NaCa2Al4(CO3)4(OH)8Cl (P4/nmm): calculated and measured properties

Volume. Calculations give 10.13 Å³/atom with r2SCAN+rVV10. Experiment gives 10.29 Å³/atom (diffraction).

Density. Calculations give 2.55 g/cm³ with r2SCAN+rVV10. Measurements give 2.51 g/cm³ (tunisite, measured specific gravity) and 2.48 g/cm³ (tunisite, calculated from X-ray cell).